First-principles data

Crystal & Space group & System & Functional & Remark & Result & measured \\
\hline
Cu1 Ni5 Sb2 & Amm2 & - & WC & - & D(E) averaged from about 0.2 eV below to about 0.2 eV above EF 0.820 states/eV per atom & - \\
Ag1 C1 N1 S1 & P6₃mc & - & PBEsol & - & lowest zone-center optical phonon frequency (negative if imaginary) 14.87 cm-1 & - \\
Mo2PtAg & Pmm2 & - & LDA & - & cell volume per atom 15.0 Å³/atom & - \\
Mo1 S3 Se3 W2 & Cm & (001) in-plane biaxial strain of -1.5% & PBE+D3(BJ) & - & longest S–neighbour distance in the first coordination sphere 2.409 Å; out-of-plane strain ε⊥ for the (001) orientation 0.881 % & - \\
ordered SnSSe₀.₅Te₀.₅ & P3m1 & - & LDA & - & stiffness matrix element C33 38.52 GPa; stiffness matrix element C44 8.87 GPa; ν_VRH 0.319 & - \\
ordered Hf₀.₂₅Ti₀.₇₅O₂ & C222 & - & PBE0 & - & calculated min. direct gap 4.540 eV & - \\
C2 Hf1 Si1 & P3m1 & (112̄0) in-plane biaxial strain of -1% & optB88-vdW & doubtful & hole conductivity effective mass (directional harmonic mean) 0.882 m_e & - \\
K6 Nb1 P1 Se8 & R3 & - & PET-MAD-S 1.6 (machine-learned potential) & - & stiffness matrix element C44 7.91 GPa; ν_VRH 0.369; longitudinal sound speed in the polycrystalline material 2.703 km s⁻¹; polycrystalline transverse sound velocity 1.232 km s⁻¹; elastic-constant Debye temperature TD 130.3 K & - \\
wurtzite SiGe & P63mc & - & HSE06@PBE & - & calculated Eg 0.97 eV & Si0.5Ge0.5 (alloy, amorphous): optical gap 1.45 eV (film, hydrogenated a-Si,Ge:H, about 50 at.% Ge, glow discharge, Tauc plot) \\
Co1 Cr6 N2 Ru1 & P4/mmm & - & SevenNet-l3i5 (machine-learned potential) & - & lowest zone-center optical phonon frequency (negative if imaginary) -88.92 cm-1 & - \\
B6 Nd1 & Pm3̄m & - & PBE & - & formation enthalpy -0.53 eV atom⁻¹ & formation enthalpy -0.484 eV per atom (at 298 K) \\
cuprostibite (Cu₂Sb) & - & - & r2SCAN & - & cell volume per atom 16.2 Å³/atom & volume 16.28 Å³/atom (diffraction) \\